{"compound": "orthorhombic B4Cr4HNi", "space_group": "Imm2, no. 44", "method": "DFT-r2SCAN", "shear modulus G [GPa]": 166, "Young modulus [GPa]": 405}
{"compound": "orthorhombic Ag3LiO2", "space_group": "Ibam, no. 72", "observed": "volume 14.10 Å³/atom (diffraction)", "method": "DFT-r2SCAN", "atomic volume [Å3/atom]": 14.0}
{"compound": "monoclinic aluminum metaborate (AlB3O6)", "space_group": "C2, no. 5", "method": "DFT-HSE06", "calculated direct band gap [eV]": 7.97}
{"compound": "NaRhAs", "space_group": "P4/nmm", "method": "r2SCAN+rVV10", "net magnetization [μ_B/atom]": 0.00}
{"compound": "rhombohedral Be2Co4ScV", "space_group": "R-3m, no. 166", "method": "DFT-PBE", "theoretical density [g/cm^3]": 6.55, "signed distance to the hull of all other phases (positive above) [meV per atom]": 46, "cohesive energy of the solid [eV/atom]": 4.90, "DOS at the Fermi level [per eV per atom]": 0.18}
{"compound": "tetragonal O6OsScSr2", "space_group": "P4/mmm, no. 123", "method": "DFT-r2SCAN", "ΔEf [eV/atom]": -2.67}
{"compound": "alpha-lithium aluminate", "space_group": "R-3m, no. 166", "method": "DFT-r2SCAN", "shear modulus G [GPa]": 115.4, "Young modulus [GPa]": 278}
{"compound": "L12 Fe3Pt", "space_group": "Pm-3m", "method": "DFT-PBEsol", "theoretical density [g/cm^3]": 12.59, "DOS at the Fermi level [per eV per atom]": 1.40}
{"compound": "tetragonal Fe2O5Pb2", "space_group": "I-4m2, no. 119", "method": "PBE+U", "atomic volume [Å3/atom]": 17.3}
{"compound": "orthorhombic DyFe2O6Y", "space_group": "Pmc2_1, no. 26", "method": "r2SCAN+U", "atomic volume [Å3/atom]": 11.3}
{"compound": "Mn2CrCl6", "space_group": "Pnnm", "method": "r2SCAN+U", "theoretical density [g/cm^3]": 3.05}
{"compound": "SbAs3Se6", "space_group": "Pm", "method": "r2SCAN+rVV10", "calculated band gap Eg [eV]": 0.36}
{"compound": "orthorhombic BiHfO6Ta", "space_group": "Pna2_1, no. 33", "method": "DFT-PBEsol", "net magnetization [μ_B/atom]": 0.00}
{"compound": "tetragonal BeP2Si", "space_group": "I-42d, no. 122", "method": "DFT-PBE", "incompressibility [GPa]": 94}
{"compound": "cubic K2O6OsTa", "space_group": "Fm-3m, no. 225", "method": "DFT-r2SCAN", "theoretical density [g/cm^3]": 7.39, "cohesive energy of the solid [eV/atom]": 5.68}
{"compound": "TlCuTe", "space_group": "Pnma", "method": "DFT-HSE06", "calculated band gap Eg [eV]": 0.59}
{"compound": "KRuO2(OH)", "space_group": "I41/amd", "method": "DFT-r2SCAN", "calculated band gap Eg [eV]": 0.22}
{"compound": "tetragonal ordered LiI0.5Br0.5", "space_group": "I-42d, no. 122", "method": "DFT-r2SCAN", "theoretical density [g/cm^3]": 3.18, "signed distance to the hull of all other phases (positive above) [meV per atom]": 8, "cohesive energy of the solid [eV/atom]": 2.99}
{"compound": "NaMg3InTe5", "space_group": "C2221", "method": "DFT-r2SCAN", "electronic dielectric permittivity εel (r2SCAN meta-GGA)": 5.32}
{"compound": "LuOs2B2", "space_group": "Fdd2", "system": "no spin", "method": "DFT-r2SCAN", "atomic volume [Å3/atom]": 14.1}
{"compound": "tetragonal BaI4Mg", "space_group": "I-4, no. 82", "method": "r2SCAN+rVV10", "net magnetization [μ_B/atom]": 0.00}
{"compound": "triclinic lithium triborate (LiB3O5)", "space_group": "P1, no. 1", "observed": "LiB3O5 (Pna21): optical gap 8.0 eV (single crystal, absorption edge at 155 nm)", "method": "DFT-HSE06", "calculated band gap Eg [eV]": 8.47}
{"compound": "tetragonal yttrium oxyiodide (YOI)", "space_group": "P4/nmm, no. 129", "method": "DFT-PBE", "atomic volume [Å3/atom]": 26.9}
{"compound": "hexagonal Fr2MnO6Te", "space_group": "P-6m2, no. 187", "method": "r2SCAN+U", "net magnetization [μ_B/atom]": 0.00}